Simulation summary

Formula  Symmetry  Case  Theory  Remark  ω_max(Γ) [cm^-1]  lab value
indium aluminum phosphide InAlP2  P-4m2  -1.5% (001) biaxial strain  DFT (PBEsol)  without LO-TO splitting  420  -
hafnium zirconium niobium oxide HfZr2NbO8  R-3m  -  MACE-MPA-0 (machine-learned potential)  without LO-TO splitting  591  -
Ga2AlPAs2  I-4m2  -  DFT (PBE)  without LO-TO splitting  377  -
gallium aluminum antimonide GaAlSb2  P2/m  -  PET-OMat-S (machine-learned potential)  without LO-TO splitting  365  -
strontium hydride chloride (SrHCl)  P4/nmm  -  DFT (PBE)  without LO-TO splitting  928  -
Bi2SbTe2S  P-3m1  -  DFT-LDA  without LO-TO splitting  177  -
yttrium titanium aluminum oxide YTiAl2O6  I-42m  -  SevenNet-l3i5 (machine-learned potential)  without LO-TO splitting  787  -
mercury strontium nitride HgSrN  P42/mmc  -  DFT (PBEsol)  without LO-TO splitting  546  -
c-hafnium dioxide  -  -  DFT (PBE)  without LO-TO splitting  572  HfO2 (P21/c): highest zone-centre phonon = 773 cm⁻¹ (Raman scattering)
HfVCSi  R3m  -  PET-OMat-S (machine-learned potential)  without LO-TO splitting  624  -
VN  Fm-3m  -  DFT (PBE)  without LO-TO splitting  362  -
IrPt2NiGe2  P-4m2  -  SevenNet-l3i5 (machine-learned potential)  without LO-TO splitting  264  -
cadmium tin oxide CdSn5O6  Cm  -  MACE-MPA-0+D3(BJ) (machine-learned potential)  without LO-TO splitting  455  -
HfVO4  P-4m2  -  MACE-MPA-0 (machine-learned potential)  without LO-TO splitting  638  -
rock-salt VH  Fm-3m  -  revPBE  without LO-TO splitting  980  -
lead gallium niobium oxide Pb2GaNbO6  P4/mmm  -  SevenNet-l3i5 (machine-learned potential)  without LO-TO splitting  698  -
B2NAs  P3m1  -  GFN1-xTB (tight binding)  without LO-TO splitting  906  -
zirconium zinc germanide ZrZn2Ge  P4/mmm  -  SevenNet-0 (machine-learned potential)  without LO-TO splitting  215  -
GeTi2SnO6  P4/mmm  -  MACE-MPA-0 (machine-learned potential)  without LO-TO splitting  689  -
alpha-NaH2N  -  +1.5% [001] uniaxial strain  DFT (PBEsol)  without LO-TO splitting  3352  unstrained NaH2N (Fddd): highest zone-centre phonon = 3258 cm⁻¹ (powder, 295 K, Raman spectroscopy)
h-MgO  P63/mmc  -0.8% biaxial strain in the (11-20) plane  DFT (PBE)  without LO-TO splitting  544  unstrained MgO (rocksalt, Fm-3m): highest zone-centre phonon = 396.5 cm⁻¹ (single crystal, 295 K, infrared reflectance)
antifluorite potassium monoxide  -  +1.6% uniaxial deformation along [111], cell otherwise fixed  PET-OMAD-S (machine-learned potential)  without LO-TO splitting  190  -
hafnium platinum silicide HfPtSi  F-43m  -  PET-MAD-S 1.6+D3(BJ) (machine-learned potential)  without LO-TO splitting  286  -
silver scandium oxide AgScO2  R-3m  in the unit cell of KScO2  DFT-LDA  without LO-TO splitting  494  -